Calculated properties

C1 N1 Ti1 V1 (space group P4/mmm); r2SCAN meta-GGA; volumetric mass density 5.593 g/cm3; average nearest-neighbor distance ⟨dNN⟩ 2.089 Å; lattice constant a 2.955 Å; unit-cell parameter c 4.245 Å; avg. NN distance at the V site (6 neighbors) 2.100 Å
Ge1 O8 Zr3 (space group Immm), uniaxially strained by +2% along [010], zero transverse strain; PBE0@PBE; theoretical band-gap energy 4.55 eV
β-zinc pyrophosphate (space group C2/m); CHGNet 0.3.0 (machine-learned potential); volume per atom 11.2 Å3/atom; vs experiment: Zn2P2O7 (C2/c): volume = 10.96 Å³/atom (diffraction)
Cd1 O8 Sc4 Zn1 (space group F-43m); DFT (PBEsol); conduction-band effective mass 0.38 m₀
Ge2Y2Te5 (space group P-3m1); rev-vdW-DF2; volume per atom 30.9 Å3/atom
Ge2 La1 Pd2 (space group I4/mmm), under an applied pressure of 8 GPa; RPBE; near-Fermi-level density of states (DOS, window half-width ≈ 0.2 eV) 0.494 states/eV per atom
ordered GeS0.25Se0.75 (space group Cm); rev-vdW-DF2; volume per atom 22.8 Å3/atom
PbBeS2 (space group P-6m2); rVV10; conduction-band effective mass 1.20 m₀